Simulation summary

| formula | space group | method | volume [Å³/atom] | lab value |
|---|---|---|---|---|
| Li₄Ni₃Ti₃Sb₂O₁₆ | No. 12 | r²SCAN+U | 10.9 | - |
| sodium gallium hydride (Na₂GaH₅) | No. 141 | r2SCAN | 14.6 | - |
| lutetium cobalt boride (Lu₃Co₁₁B₄) | No. 191 | r2SCAN | 11.5 | - |
| yttrium iodide (YI₃) | No. 148 | r²SCAN+rVV10 | 42.2 | volume = 42.23 Å³/atom (293 K, diffraction) |
| intermetallic Au₅Tl | No. 191 | r2SCAN | 21.0 | - |
| intermetallic MnGaAl₂ | No. 139 | r2SCAN | 14.6 | - |
| iron iridium silicide (Fe₂IrSi) | No. 216 | r2SCAN | 12.2 | - |
| calcium lanthanum tin nitride (CaLa₂SnN) | No. 123 | r2SCAN | 25.7 | - |